Calculated properties

Within HSE06@PBE, the YAlO3(11-20) surface [R-3c] (5.3 Å film) is found to have a VBM depth below vacuum of 7.5 eV.

Within Stillinger-Weber (force field), ordered HgSe0.2Te0.8 [Cm] is found to have a G_Hill of 15.09 GPa, a Young's modulus (Voigt–Reuss–Hill average) of 40.61 GPa, an isotropic Poisson ratio (VRH) of 0.346, a polycrystalline P-wave velocity of 2.808 km/s, a transverse acoustic velocity v_T in polycrystalline form of 1.362 km/s and an elastic-constant Debye temperature T_D of 142.8 K.

Measurements on bulk MgSiP2 (chalcopyrite, I-42d) find a band gap of 2.34 eV (UV-vis-NIR transmittance). the chalcopyrite MgSiP2(110) surface [I-42d] (12.2 Å film) was studied in r²SCAN, where its computed E_gap equals 1.4 eV.

Within PBE, MgAl5 [C2/m] is found to have a lattice constant a of 5.034 Å, a unit cell dimension b of 8.781 Å, a c-axis length of 4.987 Å, a crystallographic density D_x of 2.529 g/cc, a nearest-neighbor distance averaged over all atoms of 2.881 Å and a mean nearest-neighbour (NN) distance of magnesium for a coordination number of 12 of 2.916 Å.

The (100) surface of Sc4InN5 [C2/m] (9.2 Å film) was studied in PBE, where its E_vac − E_F equals 3.1 eV.

Within PET-OMat-S (machine-learned potential), the (001) surface of WGeSi [Cmcm] (6.9 Å film) is found to have a surface formation energy of 1.7 J/m^2.

Within PBEsol, antiperovskite Sr3PbO is found to have an ω_max(Γ) of the simulation cell of 242.6 1/cm.

K4AgAuSb2 [C2/m] was studied in PBEsol, where its mean nearest-neighbour (NN) distance of antimony for a coordination number of 2 equals 2.664 Å.

Within HSE06@PBE, NaAlF4 [Cmcm] is found to have a computed E_gap of 9.2 eV.

In experiments on Cs2PdI2Br4 (I4/mmm), the volume is 36.38 Å³/atom (diffraction). Within TPSS, Cs2PdI2Br4 [I4/mmm] is found to have a volume of 38 Å3/atom.

Within PBEsol, Na substituting for Sc in MgScGe2 [Amm2] (25% Na) is found to have a lattice constant a of 3.804 Å, a unit cell dimension b of 4.083 Å, a c-axis length of 9.998 Å, a mean distance between the dopant and its 7 nearest neighbours of 2.948 Å and a change in average atomic volume of 2.847 %.

Within PBE, PbSnSSe [R3m] is found to have a lattice constant a of 4.258 Å, a c-axis length of 20.99 Å, a crystallographic density D_x of 6.606 g/cc, a nearest-neighbor distance averaged over all atoms of 2.948 Å and a minimum interatomic distance of 2.935 Å.

the CsKTe3(110) surface [Cmc2_1] (6.9 Å film) was studied in PBE+D3, where its electron affinity equals 3.2 eV.

Within PBE, Hf2TiN3 [I4/mmm] is found to have a near-Fermi-level density of states (DOS, window half-width ≈ 0.4 eV) of 0.356 states/eV per atom.

Experimentally, bulk ZnTiO3 (R-3) has a band gap of 3.1 eV. The (0001) face of ecandrewsite (ZnTiO3) (4.6 Å film) was studied in HSEsol, where its computed E_gap equals 4.5 eV.

Within r²SCAN+D3(BJ)-ATM+SOC, Ta3V3B4 [P2/m] is found to have a near-Fermi-level density of states (DOS, window half-width ≈ 0.4 eV) of 0.342 states/eV per atom.